First-principles data

tetragonal Nb4W5 [I4/mmm] | PET-OMAD-S (machine-learned potential) | atomic volume: 16.4 Å³ per atom
rhombohedral GaCoF6 [R-3], at the lattice parameters of CrCoF6 | WC | maximum local spin moment: 3.116 μ_B
In2S3 [R-3c], +1.5% uniaxial strain along [0001], other dimensions held | LMBJ | calculated E_gap: 1.67 eV; vs experiment: unstrained In2S3 (beta, tetragonal, I41/amd): band gap = 2.0 eV (single crystal, optical absorption)
cubic TaRu7 [Fm-3m] | GFN1-xTB (tight binding) | polycrystalline P-wave velocity: 5.916 km s⁻¹ | isotropic aggregate VS: 3.509 km s⁻¹ | Debye temperature from elastic constants: 479.2 K
tetragonal In4P3Bi [I-42m] | r2SCAN meta-GGA | second-order elastic constant C33: 82.57 GPa | second-order elastic constant C44: 37.74 GPa | isotropic Poisson ratio (VRH): 0.288 | polycrystalline P-wave velocity: 4.161 km s⁻¹ | isotropic aggregate VS: 2.272 km s⁻¹ | Debye temperature from elastic constants: 247.2 K
orthorhombic In4PAsSb2 [Aem2] | GAM | atomic volume: 33.2 Å³ per atom
tetragonal Mg2HfTiIr2Zn2 [P-4m2] | SOGGA | density of states N(E) averaged over approximately EF ± 0.2 eV: 0.653 states/eV per atom
trigonal Zn2Hg2SSe3 [P3m1], +2.4% equibiaxial strain in (0001), other strain components zero | PET-MAD-S 1.6 (machine-learned potential) | energy difference ΔE with respect to the unstrained lattice: 10.42 meV per atom | mean biaxial stress (tension positive): 2.625 GPa
rhombohedral GeSi7C2 [R3m] | r2SCAN meta-GGA | calculated E_gap: 0.00 eV
orthorhombic Al8Sb7As [Fmm2] | PET-OMAD-S+D3(BJ) (machine-learned potential) (remark: without LO-TO splitting) | highest Γ-point phonon frequency: 351 cm^-1
triclinic BSeS [P-1] | HSE06+D3 | atomic volume: 24.6 Å³ per atom
orthorhombic ThTlAuSe3 [Cmcm] | DFT (PBEsol) | orientationally averaged effective hole mass (harmonic average): 0.542 m_e | median of the optical transition energies: 3.768 eV
Zr2SSe3 [Cm] | r2SCAN+D3(BJ) | atomic volume: 20.1 Å³ per atom
orthorhombic MgY2O4 [Cmce] | HSE06 hybrid DFT | atomic volume: 12.2 Å³ per atom
rock-salt MgSe [Fm-3m] | MACE-MPA-0 (machine-learned potential) | atomic volume: 20.8 Å³ per atom
monoclinic Sn3C4 [C2/m] | r2SCAN meta-GGA | E_form: 0.96 eV per atom
MnSn2 [I4/mcm] | r2SCAN meta-GGA (remark: doubtful) | atomic volume: 21.5 Å³ per atom; vs experiment: volume = 20.13 Å³/atom (diffraction)
trigonal Hf2Sn3S2Se8 [P3m1] | LC-ωPBE | calculated E_gap: 5.93 eV
cubic Pd2CuSn [Fm-3m], at a pressure of 4 GPa | HSE06 hybrid DFT (remark: doubtful: it includes the strain energy of another functional's geometry) | enthalpy difference with respect to the P4/mmm structure: -46.78 meV per atom
Ti2Rh2Co2ZnAl [Pmmm] | HSE06 hybrid DFT (remark: doubtful: it includes the strain energy of another functional's geometry) | total-energy difference E − E(ordered P-4m2): 8.741 meV per atom
ZrPt2In [P4/mmm] | r2SCAN+SOC (remark: doubtful: it includes the strain energy of another functional's geometry) | total-energy difference E − E(ordered Fm-3m): 148.0 meV per atom
triclinic C24H12Br6 [P-1] | r2SCAN+D3(BJ) (remark: doubtful: the cell isn't fully relaxed) | E_form: 0.06 eV per atom
orthorhombic Ni3Cu [Pmmn] | r2SCAN meta-GGA | bulk modulus K: 204 GPa
rhombohedral PtBi2SnO6 [R3] | r2SCAN meta-GGA | density of states N(E) averaged over approximately EF ± 0.2 eV: 0.464 states/eV per atom
tetragonal carbon dioxide (CO2) [P4_2/mnm] | DFT-LDA | bulk modulus K: 17 GPa; vs experiment: CO2 (Pa-3): bulk modulus = 8 GPa (from measured speeds of sound)
coloradoite (mercury telluride), -1% isotropic strain within the (110) plane | DFT-LDA | energy difference ΔE with respect to the unstrained lattice: 1.508 meV per atom | mean biaxial stress (tension positive): -0.717 GPa
tetragonal K3Na2Br5 [I4/mmm], at the lattice parameters of K3In2Br5 | r2SCAN meta-GGA | mean distance to the closest neighbouring atom: 3.240 Å | mean distance between the sodium site and the 6 closest atoms: 3.278 Å
monoclinic Zn2Hf2GeO8 [C2/m] | mBJ (remark: doubtful) | orientationally averaged effective hole mass (harmonic average): 2.323 m_e
rhombohedral WMoO6 [R3m], -0.5% isotropic strain within the (0001) plane | vdW-DF-C09 | calculated Eg^dir: 1.998 eV
Y2ScInN4 [C2/m] | LAK (remark: doubtful: it includes the strain energy of another functional's geometry) | E_form: -1.41 eV per atom
tetragonal germanium diselenide (GeSe2) [P4_12_12], [100], [001] shear strain component = +1.5% | r2SCAN meta-GGA | absorption edge at α = 10 μm⁻¹: 2.130 eV | R(589 nm): 34.14 % | index of refraction at 589 nm: 3.769 | extinction coefficient at 589 nm: 0.384 | index of refraction at 193 nm: 2.007 | extinction coefficient at 193 nm: 1.792; vs experiment: unstrained GeSe2 (phase not stated): refractive index = 2.65 (at 589 nm, least principal value)
Ni4SnSi3 [Cmm2], on the lattice of Ni4GeSi3 | OFR2 | density of states N(E) averaged over approximately EF ± 0.2 eV: 0.280 states/eV per atom